formula & symmetry & case & theory & remark & result & expt. \\
\hline
Al$_{5}$CuTa$_{2}$ & P4/mmm, No. 123 & using the Mo$_{2}$CuAl$_{5}$ cell parameters & mBEEF & - & density of states within about 0.2 eV of the Fermi level 0.540 states/eV per atom & - \\
AgCu$_{3}$Cl$_{4}$ & I$\bar{4}$2m, No. 121 & (001) in-plane biaxial strain of +0.8% & DFT (r2SCAN) & - & volume 21 Å³/atom & - \\
VO & P4/nmm & - & DFT (LDA) & - & volume 8 Å³/atom & VO (Fm-3m): volume = 8.57 Å³/atom (diffraction) \\
ScYCa$_{4}$S$_{6}$ & C2/m, No. 12 & - & DFT (PBEsol) & without LO-TO splitting & highest zone-center phonon 303 cm-1 & - \\
YbTl$_{2}$Cl$_{4}$ & I4/mmm, No. 139 & - & r2SCAN+SOC & doubtful: it includes the strain energy of another functional's geometry & formation energy -1.7 eV/atom & - \\
ordered PtGe$_{0.5}$Si$_{0.5}$ & Pmn2$_{1}$, No. 31 & - & DFT (PBEsol) & - & volume 16 Å³/atom & - \\
ScLaP$_{2}$ & P4/mmm, No. 123 & - & DFT (LDA) & - & formation energy -1.4 eV/atom & - \\
Mg3Pt2ZnSi2 & P3m1 & - & DFT (LDA) & - & volume 16 Å³/atom & - \\
B$_{3}$PAsSb & Imm2, No. 44 & at p = 6 GPa & DFT (PBEsol) & without LO-TO splitting & highest zone-center phonon 753 cm-1 & - \\
NbCo4Al & F-43m & - & SG4 & - & lowest optical phonon at the zone centre (negative if imaginary) 28.98 cm⁻¹ & - \\
AlReGe & P4/nmm, No. 129 & - & DFT (r2SCAN) & - & density 11.05 g/cm³; mean distance to the nearest neighbour 2.616 Å; lattice constant a 3.246 Å; lattice constant c 8.155 Å; mean distance from the Ge site to its 10 nearest neighbours 2.678 Å & - \\
ZnCuAgGeS$_{4}$ & I$\bar{4}$, No. 82 & - & DFT (r2SCAN) & - & formation energy -0.5 eV/atom & - \\
BSi2As & I-42d & +0.75% biaxial strain in the (001) plane & DFT (PBEsol) & - & lowest optical phonon at the zone centre (negative if imaginary) 143.6 cm⁻¹ & - \\
BaSbAs & P2$_{1}$/m, No. 11 & - & DFT (LDA) & doubtful: it includes the strain energy of another functional's geometry & formation energy -0.8 eV/atom & - \\
Tl2GeCl5Br & I4mm & - & DFT (r2SCAN) & - & formation energy -1.1 eV/atom & - \\
AuBa & P6$_{3}$/mmc, No. 194 & - & DFT (r2SCAN) & - & resistivity times mean free path, ρλ (along c) 12.19 10⁻¹⁶ Ω m² & - \\
WC-type niobium nitride & P$\bar{6}$m2, No. 187 & - & DFT (r2SCAN) & - & formation energy -1.3 eV/atom & NbN (phase not stated): formation enthalpy = -59 kcal/mol (298 K) \\
CaSWO$_{6}$ & P3, No. 143 & - & SevenNet-0 (machine-learned potential) & - & shear modulus (Hill average) 10.06 GPa; Young's modulus (Hill average) 28.14 GPa; elastic constant C11 73.02 GPa; elastic constant C12 59.37 GPa; elastic constant C13 30.38 GPa; elastic constant C33 52.36 GPa & - \\
Sc$_{2}$GeS$_{4}$ & R$\bar{3}$m, No. 166 & - & r2SCAN+D3(BJ) & without LO-TO splitting & highest zone-center phonon 378 cm-1 & - \\
2H-silver aluminate & - & +3% uniaxial deformation along [0001], cell otherwise fixed & PBEsol+D3(BJ) & - & energy relative to the unstrained cell 14.64 meV/atom; uniaxial stress, positive in tension 14.02 GPa & - \\
Sr5MgS6 & C2/m & - & DFT (r2SCAN) & - & volume 26 Å³/atom & - \\
TiP$_{2}$O$_{6}$F$_{2}$ & P$\bar{3}$m1, No. 164 & +1.5% (0001) biaxial strain, out-of-plane dimension fixed & optB88-vdW & doubtful: it relaxed to a cell whose proportions differ from the given one's by over 8% & energy relative to the unstrained cell 5.149 meV/atom; mean in-plane stress, positive in tension 4.350 GPa & - \\
ordered Cd$_{0.75}$Zn$_{0.25}$Te & Amm2, No. 38 & uniaxial strain ∥ [100]: +1.5% & PBE0-1/3 & - & lowest optical phonon at the zone centre (negative if imaginary) 32.88 cm⁻¹ & - \\
monoclinic dicopper tin trisulfide & - & uniaxial strain ∥ [001]: -1% & DFT (PBEsol) & - & lowest optical phonon at the zone centre (negative if imaginary) 53.78 cm⁻¹ & - \\
CuAuCdGeS3Te & P1 & at 1 GPa & hybrid DFT (HSE06) & - & longest distance from Cu to its first shell of neighbours 2.614 Å; change in volume -1.979 % & - \\
NiAuP & P4/nmm, No. 129 & - & vdW-DF3-opt1 & - & density of states within about 0.2 eV of the Fermi level 0.667 states/eV per atom & - \\
ordered BaTe$_{0.2}$Se$_{0.8}$ & Immm, No. 71 & - & DFT (r2SCAN) & - & formation energy -2.3 eV/atom & - \\
Hf$_{3}$Sb & Pm$\bar{3}$m, No. 221 & - & PET-OMat-S (machine-learned potential) & - & lowest optical phonon at the zone centre (negative if imaginary) 118.7 cm⁻¹ & - \\
Al$_{2}$GaInAs$_{2}$Sb$_{2}$ & P2, No. 3 & - & hybrid DFT (HSE06) & - & formation energy -0.3 eV/atom & - \\
SnHf$_{2}$S$_{2}$Se$_{4}$ & P3m1, No. 156 & (0001) in-plane biaxial strain of +3% & optB88-vdW & - & energy relative to the unstrained cell 18.71 meV/atom; mean in-plane stress, positive in tension 3.833 GPa & - \\
MgK$_{2}$H$_{3}$F & Immm, No. 71 & (001) in-plane biaxial strain of -1% & hybrid DFT (HSE06) & - & calculated smallest direct gap 5.061 eV & - \\
Zr5Cd & P4/mmm & - & DFT (PBEsol) & without LO-TO splitting & highest zone-center phonon 196 cm-1 & - \\